Calculated properties

Bi2GeO5 (space group Cmc2_1) by r²SCAN+rVV10 with the gap of HSE06, with independent particles => film's extinction coefficient k at 633 nm 0.00, film's refractive index n at 633 nm 2.23
Hf4N3 (space group C2/m) by r²SCAN => calculated band gap 0.0 eV
ZnInGaO4 (IGZO) (space group R3m) by HSE => calculated band gap 3.0 eV [measured: ZnInGaO4 (R-3m): band gap = 3.5 eV (single crystal)]
Sr2SbBr (space group R-3m) by r²SCAN+rVV10 => bulk modulus 26 GPa
SrV2O5 (space group Pmmn), start: r²SCAN by G₀W₀@r²SCAN => band gap by G0W0 from r2SCAN 2.55 eV, least direct gap within one spin by G0W0 from r2SCAN 2.60 eV, splitting of the conduction edge between the spins by G0W0 from r2SCAN 0.00 eV, splitting of the valence edge between the spins by G0W0 from r2SCAN 0.00 eV
InAl3N4 (space group Cm) by G₀W₀@r²SCAN => electrons' onset of fast impact ionisation by G0W0 10.4 eV, calculated band gap by G0W0, as the ionisation rates use it 4.01 eV, holes' onset of fast impact ionisation by G0W0 11.8 eV, lifetime of electrons 15 eV above the conduction bottom by G0W0 1.44 fs
In2AlAsSe3 (space group P1) by HSE => calculated least direct gap 1.65 eV
AgZn2GaSe4 (space group I-42m) by r²SCAN+rVV10 => magnetic moment 0.0 μB/atom
SrCa3Si4 (space group Pmm2) by GGA-PBEsol => resistivity at 300 K of a square wire 8 nm wide 39.1 μΩ cm
shandite Rh3Sn2S2 (space group R-3m), no spin by r²SCAN+rVV10 => formation energy -0.6 eV/atom
hcp scandium (space group P6_3/mmc) by rev-vdW-DF2 => volume 24 Å³/atom [measured: volume = 24.81 Å³/atom (diffraction)]
Heusler TbCu2In(100) by r²SCAN+rVV10 => surface energy 1.6 J/m2
Pd5InP (space group P4/mmm) by r²SCAN => root-mean-square Fermi velocity 6.71 10⁵ m/s, plasma frequency along a 3.15 eV, plasma frequency along b 3.15 eV, plasma frequency along c 3.83 eV
Sr3Ga4O9 (space group P-1) by r²SCAN => magnetic moment 0.0 μB/atom
calcite-type vanadium(III) borate by r²SCAN+U => magnetic moment 0.4 μB/atom [measured: net moment = 0.362 μB/atom (from static magnetisation)]
K2NiF4-type Sr2CoO4 by r²SCAN => largest atomic moment 1.81 μB, magnetisation 0.28 T, size of the spin polarisation at Fermi level 64 %